Computed values

NbMnSi (P-62m) by DFT (LDA) -> density of states within about 0.2 eV of the Fermi level 0.770 states/eV per atom, spin polarisation near the Fermi level 28.51 %, largest spin moment on one atom 0.534 μB
Pt<sub>4</sub>Fe<sub>3</sub>Mn (I4/mmm) by DFT-PBE (remark: not the ground state) -> volume 14 Å³/atom
WGe<sub>3</sub>O<sub>8</sub> (C2) by DFT-PBEsol -> formation energy -1.5 eV/atom
Cu<sub>3</sub>TiO<sub>4</sub> (P2/m) by DFT (r2SCAN) -> calculated band gap 0.4 eV; vs expt.: Cu3TiO4 (phase not stated): optical gap 2.15 eV (powder, Tauc plot with exponent 1/2, UV-Vis DRS Tauc plot)
TiP (Fm-3m) by DFT-PBEsol -> elastic constant C44 58.58 GPa, Poisson's ratio (Hill average) 0.251, longitudinal speed of sound in a polycrystal 7.817 km/s, transverse speed of sound in a polycrystal 4.510 km/s, elastic Debye temperature 604.9 K
ZrGeSiO<sub>6</sub> (P2), using the TiGeSiO<sub>6</sub> cell parameters by DFT (r2SCAN) -> mean distance to the nearest neighbour 1.664 Å, mean distance from the Zr site to its 4 nearest neighbours 1.921 Å
ordered InCl<sub>0.5</sub>I<sub>0.5</sub> (Amm2), +1.5% axial strain in the [010] direction by DFT (LDA) -> hole mass (harmonic mean over directions) 0.226 m_e, energy relative to the unstrained cell 0.340 meV/atom, uniaxial stress, positive in tension 0.239 GPa
ScB<sub>2</sub>N<sub>3</sub> (P6<sub>3</sub>/mcm), using the AlB<sub>2</sub>N<sub>3</sub> cell parameters by rev-vdW-DF2 -> mean distance to the nearest neighbour 1.501 Å, mean distance from the Sc site to its 3 nearest neighbours 1.967 Å
TaPtTe4 (P2/m) by RPBE -> density of states within about 0.2 eV of the Fermi level 0.595 states/eV per atom
ordered In<sub>0.5</sub>Al<sub>0.5</sub>P (P-4m2), -1% biaxial strain parallel to (001) by B3PW91 -> calculated smallest direct gap 2.826 eV; vs expt.: In0.5Al0.5P (zincblende random alloy, F-43m): smallest direct gap 2.6 eV (film, low-temperature optical absorption)
MoHfN<sub>2</sub> (P-6m2) by DFT-PBE -> density 11.55 g/cm³, mean distance to the nearest neighbour 2.203 Å, lattice constant a 3.005 Å, lattice constant c 5.561 Å, mean distance from the Mo site to its 6 nearest neighbours 2.182 Å
V<sub>2</sub>SiN (P4/mmm) by DFT-PBE (remark: not the ground state) -> formation energy 0.0 eV/atom
SnCuO<sub>2</sub> (P4mm), under uniaxial strain of -3% in the [100] direction, other dimensions fixed by PBE+D3(BJ) -> density of states within about 0.2 eV of the Fermi level 0.391 states/eV per atom, mean Fermi velocity 3.686 10⁵ m/s, uniaxial stress, positive in tension -5.628 GPa
NiCoFe (I4mm) by DFT-PBE -> lattice constant a 2.490 Å, lattice constant c 10.83 Å, density 8.576 g/cm³, mean distance to the nearest neighbour 2.487 Å
CrPtRbF<sub>7</sub> (Cmcm) by PBE+U -> largest spin moment on one atom 3.000 μB
Si2C3 (Imma) by r²SCAN+D4 (remark: doubtful: the k-mesh, or the interpolation on it, may be too coarse) -> density of states within about 0.2 eV of the Fermi level 0.215 states/eV per atom